Simulation summary

compound	symmetry	case	measured	theory	remark	result
Sr2CaTeO6	P21/c	(011) surface	-	r²SCAN	-	surface energy per unit area 1.25 J/m2
BiAs$_{2}$P$_{7}$	No. 14	-	-	HSE06	-	magnetic moment 0.00 μB per atom
TaTe$_{2}$	No. 12	-	-	rev-vdW-DF2	-	V/N 26.4 Å³/atom
Li$_{4}$(C$_{6}$H$_{4}$BO$_{3}$)(C$_{6}$H$_{4}$O$_{3}$N)$_{3}$·4H$_{2}$O	No. 1	-	-	r²SCAN+D4	-	V/N 9.3 Å³/atom
Ag$_{2}$PdCl$_{4}$	No. 64	-	-	G0W0 with spin-orbit coupling	-	calculated E$_{g}$ 2.53 eV
TlAcTe$_{2}$	No. 166	-	-	HSE06	-	calculated E$_{g}$^dir 2.26 eV; calculated band gap including spin-orbit coupling 1.60 eV
CaAl$_{2}$SiO$_{4}$(OH)$_{4}$	No. 88	-	-	r²SCAN	-	enthalpy of formation -2.47 eV per atom
HfTi$_{3}$Ge$_{7}$TcF$_{32}$	No. 8	-	-	r²SCAN+rVV10	the magnetic order is undecided	magnetic moment 0.11 μB per atom
Ca$_{7}$NiGa$_{16}$Se$_{16}$S$_{16}$	No. 3	-	-	r²SCANh	-	magnetic moment 0.00 μB per atom
MnHf$_{3}$Se$_{7}$	No. 147	-	-	r²SCAN+U	-	calculated E$_{g}$^dir 1.34 eV
CuBe3	R3m	(02-21) surface	-	r²SCAN	-	surface energy per unit area 2.44 J/m2
CdSnN$_{2}$	No. 166	-	-	r²SCAN+rVV10	-	calculated density 7.27 g/cm3; energy of cohesion 3.37 eV per atom
MnCoB$_{2}$	No. 38	-	-	r²SCAN	-	calculated E$_{g}$ 0.00 eV
cubic Lu$_{2}$O$_{3}$	-	-	-	r²SCAN+U, at the ground state's structure	-	estimated depth of the Ce³⁺ 5d level below the conduction band edge 0.53 eV
Sc$_{5}$Mg$_{2}$Hf$_{2}$Ga$_{4}$B$_{16}$	No. 166	-	-	r²SCAN	-	enthalpy of formation -0.71 eV per atom
AuAl2Te4	P-3m1	-	-	RPBE	on (0001)	E$_{pzc}$ from RPBE -0.94 V; C$_{dl}$ (RPBE) 9.5 μF/cm²
(10$\bar{1}$4)-oriented ZrTaC$_{2}$ surface	No. 166	sites: 2	-	the study of adsorption in the RPA (on RPBE's orbitals and structures)	-	RPA energy of atop CO relative to its most stable non-atop site -0.38 eV
TaSeI	No. 12	-	-	vdW-DF-cx	-	calculated density 8.53 g/cm3; decomposition energy (negative if stable) 17 meV per atom; D(E$_{F}$) 0.52 per eV per atom
Li2SrGe	Pmmn	-	-	r²SCAN	-	G 20 GPa; Young's modulus of elasticity 49 GPa
Zr$_{24}$Au$_{10}$C$_{12}$PS	No. 11	-	-	r²SCAN	the magnetic order is undecided	magnetic moment 0.02 μB per atom
CsAg5Se3	P42/mnm	-	-	HSE06	-	calculated E$_{g}$^dir 0.67 eV; calculated band gap including spin-orbit coupling 0.62 eV; calculated density 6.60 g/cm3; decomposition energy (negative if stable) 11 meV per atom
V$_{5}$Mn$_{2}$Ru	No. 123	-	-	r²SCAN	-	enthalpy of formation -0.24 eV per atom
YIrSn$_{2}$	No. 63	-	-	rev-vdW-DF2	-	enthalpy of formation -0.65 eV per atom
MgAs$_{2}$	No. 98	-	-	derived from a search for surface states (r²SCAN)	may differ on a face or cut of like energy	surface-to-bulk band gap ratio (semilocal DFT) 90 %
CaMn(BO$_{3}$)$_{2}$	No. 148	-	-	r²SCAN+rVV10	-	magnetic moment 0.00 μB per atom
Pt$_{3}$Sn$_{4}$Se$_{4}$	No. 1	-	-	r²SCAN+rVV10	-	calculated density 9.29 g/cm3; decomposition energy (negative if stable) 23 meV per atom; energy of cohesion 4.51 eV per atom
HfTi$_{2}$C	No. 65	dilute limit of Cu doping	-	r²SCAN	-	enthalpy of dissolution per Cu atom 1.42 eV; Cu solution enthalpy at saturation 1.81 eV; relaxation volume of the Cu solute 8.7 Å^3; change in heat of solution ΔH$_{sol}$ on going from the elemental reference to saturation 0.39 eV
Si$_{5}$As$_{6}$O$_{25}$	No. 1	-	-	r²SCAN	-	calculated E$_{g}$ 3.57 eV
rutile HfO$_{2}$	-	-	HfO2 (P21/c): volume 11.53 Å³/atom (diffraction)	r²SCAN	-	V/N 12.5 Å³/atom
(010)-oriented Ni$_{3}$Ga$_{2}$Al surface	No. 65	-	-	PET-MAD, on structures that it relaxed and DFT didn't	on (010), C next to Ni, O to Ga and Ni	CO$_{2}$ dissociation barrier starting from the gas-phase molecule, with energies and relaxed structures from a machine-learned interatomic potential 0.79 eV; CO$_{2}$ dissociation barrier from the adsorbed state, with energies and relaxed structures from a machine-learned interatomic potential 0.97 eV; MLIP transition-state energy for CO$_{2}$ dissociation on MLIP-relaxed structures 0.79 eV; dissociative adsorption energy of CO$_{2}$ with fragments on neighboring sites, relaxed and evaluated with a machine-learned potential -0.26 eV
ordered BeTe$_{0.5}$Se$_{0.5}$	No. 33	interstitial H atom	-	r²SCAN, against HSE06's band edges	-	donor ionization energy ΔE$_{D}$ from the conduction band edge 2.41 eV; deepest defect transition level, from the nearer of the VBM and CBM 1.05 eV; acceptor level above the VBM 1.05 eV; defect formation energy of interstitial hydrogen in the +1 charge state for E$_{F}$ at the top of the valence band 1.29 eV
Y3Ge4SiBr	Pmmn	-	-	r²SCAN+rVV10	-	G 47 GPa; Young's modulus of elasticity 113 GPa